DFT results

Task: estimate the r2SCAN+rVV10 with HSE06 band edges result for tetragonal Ni2B(101)/cubic CaS(100) (remark: this method failed a lab check: a barrier's change between two metals on one substrate).
Answer: electron barrier 1.37 eV and hole barrier 2.02 eV

Q: What does r2SCAN+rVV10 give for Pm-3m SmRh(110) on F-43m BAs(110) (remark: this method failed a lab check: work of separation)?
A: The work of separation is 2.37 J/m².

Task: estimate the DFT (r2SCAN) result for Ti3Si (P42/n).
Answer: bulk modulus 133 GPa

Q: What does DFT (r2SCAN) give for hexagonal hafnium diboride?
A: The density is 11.21 g/cm³, the energy above competing phases is -271 meV/atom, the cohesive energy is 7.32 eV/atom and the states at Fermi level is 0.09 per eV per atom.
Experiment gives HfB2 (P6/mmm) a density of 11.2 g/cm³ (hexagonal, theoretical density) and a cohesive energy of 494 kcal/mol (derived from the formation enthalpy).

Q: What does r2SCAN+rVV10 give for hexagonal Ru(0001) on orthorhombic YAlO3(001), fit 2 (remark: this method failed a lab check: work of separation)?
A: The work of separation is 1.77 J/m².

Task: estimate the DFT (r2SCAN) result for V2CrC3 (P-6m2).
Answer: net moment 0.27 μB per atom

Task: estimate the r2SCAN+rVV10 with HSE06 band edges result for Pbam Y4C5(010) on Pnma Ca2Si(001) (remark: this method failed a lab check: a barrier's change between two metals on one substrate).
Answer: electron barrier 0.597 eV and hole barrier 0.0797 eV

Task: estimate the DFT (r2SCAN) result for Mn7C3 (No. 62).
Answer: energy of formation 0.01 eV per atom
Experimentally, Mn7C3 (Pnma) has a formation enthalpy of -26.5 kcal/mol (298 K).

Q: What does DFT (r2SCAN) give for PrHS (P63/mmc)?
A: The bulk modulus is 87 GPa.

Q: What does DFT (PBEsol) give for Zr6Re6AlSi5 (No. 189)?
A: The energy of formation is -0.74 eV per atom.

Q: What does r2SCAN+rVV10 with HSE06 band edges give for tetragonal Zr5Te4(110)/hexagonal AlN(10-10) (remark: this method failed a lab check: a barrier's change between two metals on one substrate)?
A: The electron barrier is 2.58 eV and the hole barrier is 3.06 eV.

Q: What does r2SCAN+rVV10 with HSE06 band edges give for Pu2C3-type Y2C3(100)/B1 MgO(100) (remark: this method failed a lab check: a barrier's change between two metals on one substrate)?
A: The electron barrier is 2.85 eV and the hole barrier is 3.85 eV.

Task: estimate the HSE06 + spin-orbit coupling result for the ZnO/Zn0.75Cd0.25O heterojunction on ZnO(10−10).
Answer: electron barrier from the first layer into the second -0.520 eV, calculated first layer's gap 2.47 eV and calculated second layer's gap 1.92 eV

Task: estimate the HSE06 + spin-orbit coupling result for the GaSb/Al0.9375In0.0625As heterojunction on In0.5625Ga0.4375As(110).
Answer: electron barrier from the first layer into the second 0.0753 eV, hole barrier from the first layer into the second 1.29 eV, calculated first layer's gap 0.412 eV and calculated second layer's gap 1.78 eV

Task: estimate the r2SCAN+rVV10 result for MgBe2N2 (No. 164).
Answer: volume 7.5 Å³ per atom
As measured, MgBe2N2 (P-3m1) has a volume of 7.70 Å³/atom (diffraction).

Q: What does r2SCAN+rVV10 with HSE06 band edges give for tetragonal Cr5B3(101)/tetragonal ZnP2(001) (remark: this method failed a lab check: a barrier's change between two metals on one substrate)?
A: The electron barrier is 0.943 eV and the hole barrier is 1.18 eV.

Q: What does r2SCAN+rVV10 with HSE06 band edges give for the rhombohedral RbSmO2(0001)/orthorhombic Zn2SnO4(101) [spinel (111)] heterojunction (remark: 4f levels left out)?
A: The valence offset (film less substrate) is 1.30 eV and the conduction offset (film less substrate) is 3.37 eV.

Task: estimate the HSE06 + spin-orbit coupling result for the Ga0.5In0.5As/Ga0.5Al0.5As heterojunction on AlAs(001).
Answer: electron barrier from the first layer into the second 0.722 eV, hole barrier from the first layer into the second 0.456 eV, calculated first layer's gap 0.767 eV and calculated second layer's gap 1.94 eV

Task: estimate the r2SCAN+rVV10 result for Pm-3m HfRu(110) on F-43m BN(110) (remark: this method failed a lab check: work of separation).
Answer: work of separation 3.06 J/m²

Task: estimate the a dielectric-dependent hybrid + spin-orbit coupling result for SrSnO3/PbSnO3 on SrHfO3(001) (remark: this method failed a lab check: barrier for electrons).
Answer: electron barrier from the first layer into the second 0.0758 eV

Task: estimate the r2SCAN+rVV10 result for tetragonal AgYTe2(001) on monoclinic LaNbO4(110).
Answer: work of separation 0.539 J/m², shortest distance across 2.14 Å and interface dipole 1.08 eV

Q: What does DFT (r2SCAN) give for a V/InGaAs2(110) Schottky junction?
A: The interface energy is 0.0814 J/m².

Task: estimate the r2SCAN+rVV10 result for I4/mcm Mo2B(211) on Fd-3m Ge(100), fit 2.
Answer: shortest distance across 2.57 Å and interface dipole 0.302 eV

Q: What does r2SCAN with HSE06 band edges give for the Sc3Ir/HfO2 interface (remark: a learned potential made the glass; doubtful)?
A: The hole barrier is 4.49 eV.